Simulation summary

| Compound | Symmetry | Method | E<sub>form</sub> [eV atom⁻¹] | measured |
|---|---|---|---|---|
| 3R-silver aluminate | - | DFT-r2SCAN | -2.19 | - |
| Pb2ZrTiO6 | I4mm | rev-vdW-DF2 | -2.55 | - |
| UZrCo2 | Fm-3m | DFT-r2SCAN | 0.00 | - |
| La<sub>2</sub>H<sub>2</sub>Se | P-3m1, no. 164 | DFT-r2SCAN | -1.37 | - |
| KRhP | P4/nmm, no. 129 | vdW-DF3-opt2 | -0.63 | - |
| ε-NiIn | P6/mmm, no. 191 | DFT-r2SCAN | -0.22 | formation enthalpy = -47.3 kJ/mol (at 298 K) |
| PuNi3-type GdCo<sub>3</sub> | - | DFT-r2SCAN | -0.08 | - |
| Sr<sub>2</sub>FeH<sub>6</sub> | Fm-3m, no. 225 | DFT-r2SCAN | -0.58 | - |
| KCu<sub>2</sub>O<sub>4</sub> | Cmmm, no. 65 | DFT-r2SCAN | -0.77 | - |
| BeZnPoTe | Pmc21 | r2SCAN+rVV10 | -0.33 | - |
| Tm<sub>3</sub>Y<sub>2</sub>Pd<sub>2</sub>Tl | I-42m, no. 121 | DFT-r2SCAN | -0.65 | - |
| ZrGaSn | I4/mmm, no. 139 | DFT-r2SCAN | -0.40 | - |
| Co2TiSi | Fm-3m | DFT-r2SCAN | -0.69 | formation enthalpy = -245 kJ/mol (give or take 0.018, at 298 K, by direct synthesis calorimetry) |
| Cs<sub>2</sub>Li<sub>2</sub>TiO<sub>4</sub> | Ibam, no. 72 | DFT-r2SCAN | -2.38 | - |
| Ba3La3Rh11 | P3m1 | DFT-PBE | -0.38 | - |
| Cu<sub>3</sub>Sb<sub>4</sub>S<sub>8</sub> | Pm, no. 6 | DFT-PBE | -0.23 | - |
| Nb<sub>2</sub>WTc | Fm-3m, no. 225 | r2SCAN+rVV10 | -0.21 | - |
| Zn3MoN4 | Pmn21 | DFT-r2SCAN | -0.36 | - |
| WSeBr | F-43m | HSE06+D3 | -0.47 | - |
| CsBaPt2 | Pmmn | DFT-PBE | -0.45 | - |
| HfPSe | Pnma, no. 62 | DFT-r2SCAN | -0.89 | - |
| KHF2 | Pnnm | r2SCAN+rVV10 | -2.44 | KHF2 (I4/mcm): formation enthalpy = -920 kJ/mol (298 K) |
| CuTi<sub>3</sub>PS<sub>4</sub> | P2/m, no. 10 | DFT-r2SCAN | -1.28 | - |
| SrCa<sub>2</sub>Sb<sub>2</sub> | Pnma, no. 62 | DFT-r2SCAN | -1.20 | - |
| RbLuSe2 | P63mc | r2SCAN+rVV10 | -1.96 | - |
| AlB2-type MgB2 | P6/mmm | DFT-PBE | -0.13 | formation enthalpy = -51.5 kJ/mol (calorimetry) |
| NaHf<sub>4</sub>P<sub>5</sub> | I4/m, no. 87 | DFT-r2SCAN | -1.23 | - |
| Pt<sub>5</sub>In<sub>3</sub> | Immm, no. 71 | DFT-r2SCAN | -0.48 | - |
| UWO<sub>6</sub> | R-3, no. 148 | DFT-r2SCAN | -2.72 | - |
| CuHgCl<sub>3</sub> | C222<sub>1</sub>, no. 20 | r2SCAN+rVV10 | -0.70 | - |
| SrMgNi<sub>4</sub> | F-43m, no. 216 | DFT-r2SCAN | 0.02 | - |
| La<sub>2</sub>IrAu | Fm-3m, no. 225 | r2SCAN+rVV10 | -0.73 | - |